We ran GGA-PBE on ZnSiN2 [P3m1] and found that its elastic constant C13 is 78.95 GPa, its elastic constant C33 is 369.4 GPa, its elastic constant C44 is 72.31 GPa, its Poisson's ratio (Hill average) is 0.270, its longitudinal speed of sound in a polycrystal is 7.880 km/s and its transverse speed of sound in a polycrystal is 4.424 km/s.

When InSn [P63/mmc] is calculated with PBE+D3(BJ), the elastic constant C13 is 38.50 GPa, the elastic constant C33 is 61.16 GPa, the elastic constant C44 is 15.06 GPa, the Poisson's ratio (Hill average) is 0.413, the longitudinal speed of sound in a polycrystal is 2.847 km/s and the transverse speed of sound in a polycrystal is 1.095 km/s.

When trigonal C1 Ta1 W1 [P3m1] is calculated with GGA-PBEsol, the elastic constant C13 is 194.8 GPa, the elastic constant C33 is 550.3 GPa, the elastic constant C44 is 163.4 GPa, the Poisson's ratio (Hill average) is 0.257, the longitudinal speed of sound in a polycrystal is 5.754 km/s and the transverse speed of sound in a polycrystal is 3.290 km/s.

When WC-type TaC [P-6m2] is calculated with GGA-PBEsol, the elastic constant C13 is 148.9 GPa, the elastic constant C33 is 786.0 GPa, the elastic constant C44 is 85.92 GPa, the Poisson's ratio (Hill average) is 0.296, the longitudinal speed of sound in a polycrystal is 5.972 km/s and the transverse speed of sound in a polycrystal is 3.212 km/s. In the lab, TaC (face centered cubic, Fm-3m) shows a Poisson's ratio of 0.24.

When tetragonal Al2 Ca1 O6 Zr1 [P4/mmm] is calculated with SCAN, the elastic constant C13 is 118.8 GPa, the elastic constant C33 is 427.6 GPa, the elastic constant C44 is 155.3 GPa, the Poisson's ratio (Hill average) is 0.218, the longitudinal speed of sound in a polycrystal is 9.415 km/s and the transverse speed of sound in a polycrystal is 5.651 km/s.

When trigonal Ga4 S1 Se2 Te1 [P3m1] is calculated with PBE+D3(BJ), the elastic constant C13 is 11.40 GPa, the elastic constant C33 is 35.33 GPa and the elastic constant C44 is 10.38 GPa.

We ran GGA-PBEsol on rhombohedral Co1 O1 Pd1 Se1 [R3m] and found that its elastic constant C13 is 126.8 GPa, its elastic constant C33 is 392.6 GPa, its elastic constant C44 is 25.60 GPa, its Poisson's ratio (Hill average) is 0.388, its longitudinal speed of sound in a polycrystal is 4.909 km/s and its transverse speed of sound in a polycrystal is 2.100 km/s.

We ran GGA-PBEsol on hexagonal Hf2 Y1 Zr1 [P-6m2] and found that its elastic constant C13 is 51.31 GPa, its elastic constant C33 is 162.1 GPa, its elastic constant C44 is 42.94 GPa, its Poisson's ratio (Hill average) is 0.264, its longitudinal speed of sound in a polycrystal is 3.972 km/s and its transverse speed of sound in a polycrystal is 2.250 km/s.

We ran optB88-vdW on hexagonal tantalum phosphide [P-6m2] and found that its elastic constant C13 is 148.7 GPa, its elastic constant C33 is 417.6 GPa, its elastic constant C44 is 193.1 GPa, its Poisson's ratio (Hill average) is 0.240, its longitudinal speed of sound in a polycrystal is 5.757 km/s and its transverse speed of sound in a polycrystal is 3.368 km/s.

We ran LDA on dhcp Al [P63/mmc] (started as P63/mmc) and found that its elastic constant C13 is 61.89 GPa, its elastic constant C33 is 123.4 GPa, its elastic constant C44 is 26.87 GPa, its Poisson's ratio (Hill average) is 0.338, its longitudinal speed of sound in a polycrystal is 6.633 km/s and its transverse speed of sound in a polycrystal is 3.280 km/s. Experiment gives Al (Fm-3m) a Poisson's ratio of 0.34 (pure, soft) and a transverse speed of sound of 3040 m/s (298 K, rolled). Experiment gives Al (phase not stated) a longitudinal speed of sound of 6.42 km/s (bulk (plate) velocity).

When trigonal Bi2 Ca1 Mg2 [P-3m1] is calculated with GGA-PBE, the elastic constant C13 is 18.98 GPa, the elastic constant C33 is 59.62 GPa, the elastic constant C44 is 23.24 GPa, the Poisson's ratio (Hill average) is 0.238, the longitudinal speed of sound in a polycrystal is 3.447 km/s and the transverse speed of sound in a polycrystal is 2.020 km/s.

We ran GGA-PBEsol on wurtzite cadmium sulphide [P63mc] and found that its elastic constant C13 is 45.84 GPa, its elastic constant C33 is 96.36 GPa, its elastic constant C44 is 15.18 GPa, its Poisson's ratio (Hill average) is 0.371, its longitudinal speed of sound in a polycrystal is 4.190 km/s and its transverse speed of sound in a polycrystal is 1.895 km/s. As measured, it has a C13 of 51 GPa, a C33 of 94.8 GPa (wurtzite), a C44 of 15 GPa (greenockite, 298 K), a Poisson's ratio of 0.38 (hexagonal, 293 K, polycrystal average from single-crystal data), a longitudinal speed of sound of 4.47 km/s and a transverse speed of sound of 1800 m/s, or 1.8 km/s (hexagonal, point group 6mm, single crystal, shear mode).

We ran GGA-PBE on BiGaO3 [P63/mmc] and found that its elastic constant C13 is 132.5 GPa, its elastic constant C33 is 196.8 GPa, its elastic constant C44 is 85.27 GPa, its Poisson's ratio (Hill average) is 0.358, its longitudinal speed of sound in a polycrystal is 5.072 km/s and its transverse speed of sound in a polycrystal is 2.387 km/s.

We ran GGA-PBE on rhombohedral B1 Ga1 P2 [R3m] and found that its elastic constant C13 is 43.67 GPa, its elastic constant C33 is 266.3 GPa, its elastic constant C44 is 72.43 GPa, its Poisson's ratio (Hill average) is 0.197, its Vickers hardness (empirical estimate) is 11.80 GPa and its longitudinal speed of sound in a polycrystal is 7.503 km/s.

When rhombohedral Ge1 O4 Zr1 [R-3m] is calculated with GGA-PBEsol, the elastic constant C13 is 207.7 GPa, the elastic constant C33 is 211.6 GPa, the elastic constant C44 is 183.9 GPa, the Poisson's ratio (Hill average) is 0.368, the longitudinal speed of sound in a polycrystal is 6.967 km/s and the transverse speed of sound in a polycrystal is 3.185 km/s.

We ran GGA-PBE on Ga3As2Sb [P3m1] (remark: doubtful) and found that its elastic constant C13 is 26.40 GPa, its elastic constant C33 is 115.8 GPa and its elastic constant C44 is 31.24 GPa.